Calculated properties

HfZr2Ti3N6 (C2/m), (100) surface, 9.3 Å film / r²SCAN / vacuum work function 2.60 eV
Hf₃Ge₂(100) (No. 127), 3.5 Å slab / LDA / vacuum work function 4.24 eV
Te(001) (No. 221), 9.6 Å slab / PBE / vacuum work function 4.44 eV; vs measured: Te (A8, P3121): work function 4.76 eV (photoelectric)
RhCo(101̄0) (No. 166), 6.1 Å slab / vdW-DF-C09 / vacuum work function 4.59 eV
SrNi₂Ge₂(101) (No. 139), 3.8 Å slab / PBEsol / vacuum work function 4.54 eV
C (No. 166), 2D sheet, number of layers: 1 / LDA (remark: doubtful) / vacuum work function 4.49 eV; vs measured: C (graphene monolayer, P63/mmc): work function 4.4 eV (monolayer, UPS)
MgZnAsCl (P3m1), sheet, 1 layer / PBE+D3(BJ) (remark: doubtful) / vacuum work function 3.05 eV
PdAu4 (C2/m), (001) surface, 6.0 Å film / PBEsol / vacuum work function 5.06 eV
IrAl₃(111) (No. 221), 8.9 Å slab / r²SCAN / vacuum work function 4.47 eV
WSeTe, neutral missing W atom in a sheet, 36-atom supercell / PBEsol (remark: doubtful) / vacuum work function 4.88 eV
PdSi(001) (No. 59), 15.0 Å slab / PBEsol / vacuum work function 4.23 eV
WP₂(010) (No. 36), 5.6 Å slab / PBE / vacuum work function 5.01 eV
MoGeSi(010) (No. 43), 6.6 Å slab / LDA / vacuum work function 4.55 eV
WMo(010) (No. 65), 8.9 Å slab / RPBE / vacuum work function 4.55 eV
Ti₄CN₃(110) (No. 123), 4.2 Å slab / WC / vacuum work function 2.87 eV
MoCrSi₂(001) (No. 4), 14.1 Å slab / PBEsol / vacuum work function 4.09 eV
TaWMo(100) (No. 42), 7.9 Å slab / LDA / vacuum work function 4.37 eV
TaSnSe₄ (No. 10), 2D sheet, 2-layer / PBE / vacuum work function 5.35 eV
Zr3Al, (0001) film, about 10 Å thick / optB88-vdW / vacuum work function 4.31 eV
Hf₂SiSn(010) (No. 11), 3.9 Å slab / PBE / vacuum work function 4.31 eV
NbVC(112̄0) (No. 156), 7.5 Å slab / r²SCAN / vacuum work function 3.38 eV
B2 RuSi(110), 6.1 Å slab / LDA / vacuum work function 5.21 eV
LiCoAs(001) (No. 129), 18.2 Å slab / LDA / vacuum work function 3.14 eV
Hf₂TiC₃(010) (No. 71), 9.0 Å slab / PBE / vacuum work function 4.11 eV
MoP(112̄0) (No. 187), 9.7 Å slab / optB88-vdW / vacuum work function 4.81 eV
ZrSnS₂Se₂, neutral S on the Se site in a sheet, 36-atom supercell / PBEsol / vacuum work function 6.29 eV
PdAuSn8 (C222), (010) surface, 5.8 Å film / revPBE / vacuum work function 4.04 eV
AuCu3-type LuGa₃(111), 12.0 Å slab / PBEsol / vacuum work function 4.16 eV
fcc Ti(001), 12.3 Å slab / PBE / vacuum work function 4.02 eV; vs measured: Ti (P63/mmc): work function 4.17 eV (photoelectric)
IrCoAl₂, slab cut parallel to the (110) plane, slab thickness of about 8 Å / PW91 / vacuum work function 4.97 eV
Sr2CuO4, (001) film, about 12 Å thick (on the ordered crystal's own axes), with Ba for the outermost Sr / HSE06 (remark: doubtful: this k-mesh is coarse for a metal) / vacuum work function 3.58 eV
ZrTa2C3 (P-3m1), (10-10) surface, 5.5 Å film / vdW-DF-cx / vacuum work function 4.22 eV